First-principles data

* Magnéli phase V5O9 (space group P-1): vdW-DF-cx spin moment of V 1.19 μB
* B2 RhAl (space group Pm-3m): HSE06+D3 energy of formation -1.42 eV per atom [measured: formation enthalpy -212.7 kJ/mol (powder, direct synthesis calorimetry)]
* ZnSO$_{4}$·7H$_{2}$O (space group P2$_{1}$2$_{1}$2$_{1}$, orthorhombic): DFT-PBEsol volume 8.7 Å³ per atom
* rutile-type cobalt(II) fluoride: DFT (LDA) (remark: in its own antiferromagnetic order) net moment 0.00 μB per atom
* β-silicon carbide: PBE0 volume 10.3 Å³ per atom [measured: volume 10.35 Å³/atom (diffraction)]
* alpha-cesium antimony chloride (space group P321, trigonal): revPBE+D3 energy of formation -1.59 eV per atom
* La2Zr2O7 (space group Fd-3m): SCAN energy of formation -3.85 eV per atom [measured: formation enthalpy -4102 kJ/mol (powder, 298 K, high-temperature oxide melt drop solution calorimetry)]
* Mg2Cu (space group Fddd): BLYP energy of formation -0.19 eV per atom [measured: formation enthalpy -29.5 kJ/mol (orthorhombic, 298 K)]